{"compound": "InNi3Sn3", "space_group": "Cm", "method": "r2SCAN", "density [g/cm³]": 8.664, "mean distance to the nearest neighbour [Å]": 2.588, "lattice constant a [Å]": 12.16, "lattice constant b [Å]": 4.069, "lattice constant c [Å]": 5.230, "β of the conventional cell [°]": 106.6}
{"compound": "S3SeW2", "space_group": "R3m", "system": "ordered, space group R3m, 5% unlike pairs", "method": "r²SCAN+D3(BJ)", "density [g/cm³]": 8.085, "mean distance to the nearest neighbour [Å]": 2.426, "lattice constant a [Å]": 3.200, "lattice constant c [Å]": 75.41}
{"compound": "HfLi2Rb2Te4", "space_group": "C2/m", "method": "r2SCAN", "density [g/cm³]": 5.093, "mean distance to the nearest neighbour [Å]": 2.943, "lattice constant a [Å]": 16.29, "lattice constant b [Å]": 4.374, "lattice constant c [Å]": 8.493, "β of the conventional cell [°]": 109.7}
{"compound": "NbPb6V2", "space_group": "C222", "method": "r2SCAN", "density [g/cm³]": 11.01, "mean distance to the nearest neighbour [Å]": 3.023, "lattice constant a [Å]": 5.679, "lattice constant b [Å]": 9.802, "lattice constant c [Å]": 7.792, "mean distance from the Pb site to its first shell of neighbours [Å]": 3.334}
{"compound": "CdCrRu2Zn", "space_group": "Pmmn", "method": "PBEsol", "density [g/cm³]": 9.987, "mean distance to the nearest neighbour [Å]": 2.564, "lattice constant a [Å]": 2.847, "lattice constant b [Å]": 17.82, "lattice constant c [Å]": 5.660, "mean distance from the Cd site to its 14 nearest neighbours [Å]": 2.986}
{"compound": "Y2Ag2Ga3", "space_group": "C2/m", "method": "r2SCAN", "density [g/cm³]": 7.110, "mean distance to the nearest neighbour [Å]": 2.724, "lattice constant a [Å]": 10.65, "lattice constant b [Å]": 4.390, "lattice constant c [Å]": 6.627, "β of the conventional cell [°]": 114.6}
{"compound": "TaV5", "space_group": "P-62m", "method": "r2SCAN", "density [g/cm³]": 8.322, "mean distance to the nearest neighbour [Å]": 2.623, "lattice constant a [Å]": 4.615, "lattice constant c [Å]": 4.714, "mean distance from the V site to its 12 nearest neighbours [Å]": 2.736}
{"compound": "Hg5S2SeTe2", "space_group": "C2/m", "method": "r2SCAN", "density [g/cm³]": 9.381, "mean distance to the nearest neighbour [Å]": 2.748, "lattice constant a [Å]": 13.74, "lattice constant b [Å]": 4.118, "lattice constant c [Å]": 10.12, "β of the conventional cell [°]": 120.0}
{"compound": "B4CrY", "space_group": "Cmmm", "method": "r2SCAN", "density [g/cm³]": 5.239, "mean distance to the nearest neighbour [Å]": 1.969, "lattice constant a [Å]": 7.245, "lattice constant b [Å]": 9.346, "lattice constant c [Å]": 3.448, "mean distance from the Y site to its 14 nearest neighbours [Å]": 2.689, "measured": "B4CrY (B4CrY type, Pbam): density = 5.14 g/cm³"}
{"compound": "MnS2Zn", "space_group": "P3m1", "system": "AFM, alternating (10-10) planes", "method": "r2SCAN", "density [g/cm³]": 3.729, "mean distance to the nearest neighbour [Å]": 2.349}
{"compound": "Ba2GaNbO6", "space_group": "Fm-3m", "method": "HSE06", "density [g/cm³]": 6.808, "mean distance to the nearest neighbour [Å]": 2.165, "lattice constant a [Å]": 8.043, "mean distance from the Ga site to its 6 nearest neighbours [Å]": 2.032}
{"compound": "Au2BaH2S2Sr", "space_group": "P4mm", "method": "r2SCAN", "density [g/cm³]": 7.277, "mean distance to the nearest neighbour [Å]": 2.613, "lattice constant a [Å]": 4.168, "lattice constant c [Å]": 8.998, "mean distance from the H site to its 8 nearest neighbours [Å]": 2.755}
{"compound": "Pb3Se4Te2Zn3", "space_group": "P3m1", "method": "r2SCAN", "density [g/cm³]": 5.953, "mean distance to the nearest neighbour [Å]": 2.661, "lattice constant a [Å]": 4.262, "lattice constant c [Å]": 24.63, "mean distance from the Pb site to its 4 nearest neighbours [Å]": 3.006}
{"compound": "F6MoZn", "space_group": "P4/mmm", "system": "ordered, space group P4/mmm, 67% unlike pairs", "method": "r2SCAN", "density [g/cm³]": 3.586, "mean distance to the nearest neighbour [Å]": 1.953}
{"compound": "Co3Mn", "space_group": "P6_3/mmc", "method": "r2SCAN", "density [g/cm³]": 8.302, "mean distance to the nearest neighbour [Å]": 2.486, "lattice constant a [Å]": 4.990, "lattice constant c [Å]": 4.299, "shortest distance from Co to another atom [Å]": 2.484}
{"compound": "C2Ge3La4SnY4", "space_group": "Amm2", "method": "r2SCAN", "density [g/cm³]": 5.669, "mean distance to the nearest neighbour [Å]": 2.714, "lattice constant a [Å]": 6.770, "lattice constant b [Å]": 6.769, "lattice constant c [Å]": 16.26, "mean distance from the C site to its 4 nearest neighbours [Å]": 2.393}
{"compound": "C4H12Br4FeP", "space_group": "F-43m", "system": "(001)-plane biaxial strain: +1%", "method": "r²SCAN+D3(BJ)", "density [g/cm³]": 2.297, "mean distance to the nearest neighbour [Å]": 1.407, "shortest distance from C to its first shell of neighbours [Å]": 1.090, "longest distance from C to its first shell of neighbours [Å]": 1.090, "strain normal to the (001) plane [%]": -0.583}
{"compound": "tI16-B2CO", "method": "HSE06", "density [g/cm³]": 3.251, "mean distance to the nearest neighbour [Å]": 1.584, "lattice constant a [Å]": 3.692, "lattice constant c [Å]": 7.440, "mean distance from the O site to its 4 nearest neighbours [Å]": 1.643}
{"compound": "Ge2La3Pd2", "space_group": "Immm", "method": "r2SCAN", "density [g/cm³]": 7.207, "mean distance to the nearest neighbour [Å]": 2.806, "lattice constant a [Å]": 4.311, "lattice constant b [Å]": 4.497, "lattice constant c [Å]": 18.42, "mean distance from the Pd site to its 3 nearest neighbours [Å]": 2.614}
{"compound": "Pb3Y", "space_group": "Pm-3m", "method": "r2SCAN", "density [g/cm³]": 10.27, "mean distance to the nearest neighbour [Å]": 3.438, "lattice constant a [Å]": 4.862, "mean distance from the Pb site to its 12 nearest neighbours [Å]": 3.438, "measured": "a = 4.813 Å (experimental value quoted from Havinga et al. 1970)"}
{"compound": "AsAu2Na", "space_group": "Cmcm", "method": "r2SCAN", "density [g/cm³]": 9.226, "mean distance to the nearest neighbour [Å]": 2.584, "lattice constant a [Å]": 4.717, "lattice constant b [Å]": 9.863, "lattice constant c [Å]": 7.611, "mean distance from the Na site to its 16 nearest neighbours [Å]": 3.510}
{"compound": "Al5GaNi6", "space_group": "Cmmm", "method": "r2SCAN", "density [g/cm³]": 6.553, "mean distance to the nearest neighbour [Å]": 2.476, "lattice constant a [Å]": 4.064, "lattice constant b [Å]": 12.19, "lattice constant c [Å]": 5.696, "mean distance from the Ni site to its 8 nearest neighbours [Å]": 2.481}
{"compound": "PSnTi2", "space_group": "P6_3/mmc", "method": "r2SCAN", "density [g/cm³]": 5.656, "mean distance to the nearest neighbour [Å]": 2.534, "lattice constant a [Å]": 3.497, "lattice constant c [Å]": 13.61, "mean distance from the Sn site to its 6 nearest neighbours [Å]": 2.900}
{"compound": "PdSnV6", "space_group": "P3", "method": "r2SCAN", "density [g/cm³]": 7.692, "mean distance to the nearest neighbour [Å]": 2.443, "lattice constant a [Å]": 6.885, "lattice constant c [Å]": 8.372, "mean distance from the V site to its first shell of neighbours [Å]": 2.794}